First-principles data

When B27-TiB is calculated with DFT-r2SCAN, the DOS within ~0.4 eV of EF is 0.487 states/eV per atom.
When the (11-20) face of TiW₂CN₂ (space group P-6m2, no. 187) (5.7 Å film) is calculated with DFT-PBEsol, the E_surf is 3.59 J/m2.
We ran DFT-PBE on the (010) surface of Mn3Pd2Au (space group Cmmm) (6.0 Å film) and found that its theoretical energy band gap is 0.00 eV.
When Sb_Si in AlTaCSi (space group R3m, no. 160) (1 in 7) is calculated with revTPSS (remark: doubtful: it includes the strain energy of another functional's geometry), the energy of substitution is 0.52 eV.
When a neutral S vacancy in Rb2Li2SeS (space group P21/m) (24-atom cell, from the pure elements) is calculated with PBE+D3 (remark: doubtful: it includes the strain energy of another functional's geometry), the defect formation energy is 5.00 eV.
Experiment gives PdS (P42/m) a volume of 17.07 Å³/atom (diffraction). We ran DFT-PBEsol on PdS (space group P4₂/mmc, no. 131) and found that its volume is 18.4 Å3/atom.
When P_Se in beta-InSe (space group P6₃/mmc, no. 194) (1 in 16) is calculated with PBE+D3(BJ) (remark: doubtful: the moment doesn't fit the electron count, so bands are partly filled on this k-mesh), the net magnetic moment of the simulation cell (spin only) is 0.555 μ_B and the largest single-site spin moment (m_max) is 0.071 μ_B.
When Nb_Zr (site 2 of 2) in ordered Hf₀.₂₅Zr₀.₇₅O₂ (space group P-4m2, no. 115) (1 in 12) is calculated with vdW-DF-cx (remark: doubtful: it includes the strain energy of another functional's geometry), the energy of substitution is 3.45 eV.